When tetragonal NbV3O10 (P-4m2) is calculated with r2SCAN, with a core hole, the mean O 1s core-level binding energy from core-hole calculations is 528.29 eV and the range of O 1s core-level binding energies across sites is 0.88 eV.
We ran DFT (r2SCAN) on monoclinic Na2ZnRhO4 (P2/m) and found that its atomic volume is 10.7 Å3/atom.
We ran r2SCAN+U on monoclinic BaMo2(PO4)3 (Cc) and found that its theoretical direct gap Eg^dir is 1.08 eV.
We ran DFT (r2SCAN) on the tetragonal CaTa2Al4 (100) surface (I4/mmm) and found that its WF is 4.30 eV.
When W3Mn20C6 (R-3m) is calculated with DFT (r2SCAN), the shear modulus of elasticity is 100 GPa and the modulus of elasticity is 244 GPa.
When tetragonal MgCdZn2S4 (I-42m) (temperature: 500) is calculated with DFT (r2SCAN), the κph ∥ c (500 K, BTE, r2SCAN) is 5.54 W/(m K).
We ran DFT (r2SCAN) on rhombohedral Li4BaP2 (R-3m) and found that its net spin moment is 0.00 Bohr magnetons per atom.
We ran phonons alone in r2SCAN, at 300 K on tetragonal Ti2WB2 (P4/mbm) and found that its r2SCAN electron mean free path at room temperature is 8.7 nm.
As measured, ZnWO4 (P2/c) has a thermal conductivity of 4.54 W/(m K) (along c, 300 K, steady-state longitudinal heat flow). When monoclinic ZnWO4 (zinc tungsten oxide) (P2/c) (temperature: 300) is calculated with hybrid DFT (HSE06), the κL along c at room temperature (HSE06, phonon BTE) is 5.36 W/(m K).
When orthorhombic CaTi3O7 (Pnma) is calculated with DFT (r2SCAN), the ion-clamped dielectric constant (r²SCAN) is 3.96.
When orthorhombic MgB2C2 (Pnnm) is calculated with Boltzmann equation in r2SCAN, the proportion of κL due to wave-like phonon tunnelling at room temperature (Boltzmann equation, r2SCAN) is 1.00 %, the max/min LTC anisotropy at room temperature (DFT-r2SCAN + BTE) is 6.64, the r2SCAN BTE phonon thermal conductivity κph in the direction of poorest heat conduction at room temperature is 12.36 W/(m K), the mean phonon Γ/ω (r2SCAN, 300 K) is 0.8 % and the isotropic average of the lattice thermal conductivity at room temperature at the r2SCAN level is 48.94 W/(m K).
We ran HSE06+D3 on orthorhombic Na2NiS2 (Cmc21) and found that its atomic volume is 17.5 Å3/atom.
When Sc2TaCo3 (P-3m1) is calculated with r2SCAN+rVV10, the atomic volume is 14.9 Å3/atom.
When cubic Sc4AsTe3 (Pm-3m) is calculated with DFT (r2SCAN), the compression modulus is 74 GPa.
When Hg2BeTe3 (Cmc21) (temperature: 300) is calculated with hybrid DFT (HSE06), the mean phonon thermal conductivity κph at room temperature for isotopically pure material (Boltzmann transport, HSE06) is 1.26 W/(m K), the four-phonon scattering rate normalized to the total rate for heat-carrying phonons at room temperature (BTE at the HSE06 level) is 24.6 % and the cutoff MFP giving half of the total lattice thermal conductivity at room temperature by the BTE with the HSE06 hybrid functional is 116.6 nm.
We ran DFT (r2SCAN) on the monoclinic Sr3Zn4Al2 (100) surface (C2/m) and found that its WF is 2.57 eV.
We ran r2SCAN, with independent particles on tetragonal YCu2Sn2 (P4/nmm) and found that its extinction coefficient κ of the film at a wavelength of 193 nm is 2.17 and its thin-film refractive index (n) at λ = 193 nm is 1.12.
We ran Boltzmann equation in r2SCAN on AgGaGe2Se6 (Cc) and found that its mean relative spectral width of the phonon modes at room temperature from Boltzmann transport theory at the r²SCAN level is 19.44 %.
When triclinic Cu3(PO4)2 (copper(II) orthophosphate) (P-1) is calculated with Boltzmann equation in the hybrid HSE06 (remark: without scattering by spins), the ratio of κL along the most conductive direction to that along the least conductive at room temperature (Boltzmann transport, HSE06) is 3.60, the lowest directional lattice thermal conductivity at room temperature from the Boltzmann transport equation with HSE06 is 2.79 W/(m K) and the average lattice thermal conductivity at room temperature from the Boltzmann transport equation (HSE06) is 6.78 W/(m K).
We ran r2SCAN, for one domain at 0 K on Sm3AlO6 (Cmc21) and found that its magnitude of the longitudinal piezoelectric coefficient d33 along c is 1.0 pC/N.
We ran DFT (r2SCAN) on the L10 FeNi (100) surface (P4/mmm) and found that its γ_surf is 2.57 J/m2.
When stranskiite (CuZn2(AsO4)2) is calculated with Boltzmann equation in the hybrid HSE06 (remark: without scattering by spins), the ratio of κL along the most conductive direction to that along the least conductive at room temperature (Boltzmann transport, HSE06) is 2.20, the lowest directional lattice thermal conductivity at room temperature from the Boltzmann transport equation with HSE06 is 3.32 W/(m K) and the average lattice thermal conductivity at room temperature from the Boltzmann transport equation (HSE06) is 5.52 W/(m K).
When rhombohedral Li3Cu2Al3 (R3m) is calculated with DFT (r2SCAN), the net spin moment is 0.00 Bohr magnetons per atom.
When Sr3Ni4As4 (Immm) is calculated with DFT (r2SCAN), the shear modulus of elasticity is 41 GPa and the modulus of elasticity is 106 GPa.
When the (10-12) surface of hexagonal BaAl2O4 (P63) is calculated with DFT (r2SCAN), the γ_surf is 1.52 J/m2.
We ran DFT (r2SCAN) on CuCdAlTe3 (C2221) and found that its compression modulus is 50 GPa.
We ran r2SCAN+rVV10 on the (10-11) surface of NaBiSe2 (R-3m) and found that its γ_surf is 0.52 J/m2.
We ran DFT (r2SCAN) on the tetragonal SrIrIn5 (112) surface (P4/mmm) and found that its γ_surf is 0.76 J/m2.
When orthorhombic Mn4Fe3Al (Immm) is calculated with DFT (r2SCAN), the atomic volume is 12.7 Å3/atom.
When rhombohedral ordered Mg0.8Zn0.2Se (R3m) is calculated with AMSET without the carriers' screening of phonons (r2SCAN's bands fitted to HSE06's, with spin-orbit coupling), the fraction of electron scattering due to polar phonons in the pure crystal at 900 K is 95 %, the ratio of the maximum n-type power factor along the best axis to the worst-axis power factor at the same carrier concentration (AMSET, 900 K) is 7.9, the AMSET power factor at 900 K and optimal electron doping along the most favourable axis is 4.1 μW/(cm K²), the σ (AMSET, ne = 10¹⁹ cm⁻³, T = 900 K) is 45 S/cm and the μe (n = 10¹⁹ cm⁻³, 900 K, AMSET) is 28 cm²/(V s).
We ran PBEsol, with HSE06's band energies on chalcopyrite-type LiPN2 and found that its relative contribution of acoustic phonons to the resistivity for conduction electrons, to the nearest 5 per cent is 20 %, its momentum relaxation time τm of electrons is 76 fs, its electron mobility along the highest-mobility axis (full matrix elements) is 320 cm²/(V s), its n-type Seebeck coefficient magnitude predicted by that model for 10¹⁸ carriers/cm³ is 340 μV K⁻¹, its m*_DOS (electrons, HSE06 bands) is 0.44 m_0 and its basal-plane electron mobility (tetragonal, trigonal or hexagonal crystal) is 300 cm²/(V s).
When La3S4 (I-43d) is calculated with DFT (r2SCAN), the net spin moment is 0.00 Bohr magnetons per atom.